Computed values

HSE12+SOC gives CsMg2I5 (C2) a calculated smallest direct gap of 4.633 eV.
LAK gives Cu2ZnSnS4 (Pmn21) a calculated smallest direct gap of 0.755 eV.
HSE predicts that CaAl2ZrO6 (R3, rhombohedral) has a calculated smallest direct gap of 6.257 eV.
M11 gives KAlSTe (I212121, orthorhombic) (with the lattice vectors of AgAlSTe) a calculated smallest direct gap of 7.622 eV.
HSE gives Cs2NaIrCl6 (Fm-3m, cubic) a calculated smallest direct gap of 3.124 eV and a hole mass (harmonic mean over directions) of 2.989 m_e.
GW (G0W0@PBEsol) predicts that Mg2TlSbN4 (Pmn21, orthorhombic) has a calculated smallest direct gap of 1.394 eV.
GW (G0W0@r2SCAN) predicts that SrGaAlS4 (P4/nbm) has a calculated smallest direct gap of 4.882 eV.
GW (G0W0@r2SCAN) predicts that TlVF8 (Amm2, orthorhombic) has a calculated smallest direct gap of 4.910 eV.
HSE06+D3(BJ) gives SnS2 (P63/mmc, hexagonal) a calculated smallest direct gap of 1.150 eV. In experiments on SnS2 (P-3m1), the smallest direct gap is 2.88 eV (optical measurement).
HSE gives YSc3In2N6 (Amm2) (-1.2% biaxial strain in the (001) plane) a calculated smallest direct gap of 2.023 eV.
HSE06+D3(BJ) gives Al2NP (Pmma) (remark: doubtful: the cells may differ in a second way, such as a distortion that only some of them made, so their differences needn't come from the stated change) a calculated smallest direct gap of 1.130 eV.
HSE gives Zn6S2Te3Se (P1, triclinic) a calculated smallest direct gap of 2.156 eV.
DFT-LDA gives stannite Ag2ZnGeS4 a calculated smallest direct gap of 0.413 eV. Experimentally, it has a band gap of 2.5 eV (tetragonal).
rSCAN gives spinel ZnGa2O4 (Fd-3m, cubic) ((001) biaxial strain, ε∥ = +1.5%, ε⊥ = 0) a calculated smallest direct gap of 3.136 eV.
GGA-PBEsol gives In2Ga3As2P3 (Imm2, orthorhombic) a calculated smallest direct gap of 0.536 eV.
MN15-L gives In3P2As (I-4m2, tetragonal) a calculated smallest direct gap of 0.884 eV.
vdW-DF2 predicts that MgP2O6 (P-31m, trigonal) (with the lattice vectors of MgAs2O6) has a calculated smallest direct gap of 2.593 eV.
HSE gives La5AgS8 (I-4) (-0.8% biaxial strain in the (100) plane) a calculated smallest direct gap of 2.795 eV, an energy relative to the unstrained cell of 1.092 meV/atom and a mean in-plane stress, positive in tension of -1.162 GPa.
r²SCAN gives In3GaP3Sb (Amm2, orthorhombic) a calculated smallest direct gap of 0.535 eV.
PBE0@PBE gives Ba3SrNb2O9 (P63/mmc, hexagonal) (under biaxial strain of +3% in the (0001) plane) a calculated smallest direct gap of 5.809 eV.
HSEsol gives AgSbSeS (R3m, rhombohedral) a calculated smallest direct gap of 1.253 eV and a hole mass (harmonic mean over directions) of 0.236 m_e.
HSE06+D3(BJ) gives Zn2Sc2S2Se3 (P-3m1) a calculated smallest direct gap of 1.531 eV and a hole mass (harmonic mean over directions) of 0.659 m_e.
ωB97X predicts that Mg2Hg4SSe5 (P3m1, trigonal) ((0001) biaxial strain, ε∥ = -3%, ε⊥ = 0) has a calculated smallest direct gap of 4.634 eV.
GW (G0W0@r2SCAN) predicts that MgHg3S4 (R3m) (+2.4% biaxial strain in the (0001) plane, other dimensions held) has a calculated smallest direct gap of 0.637 eV.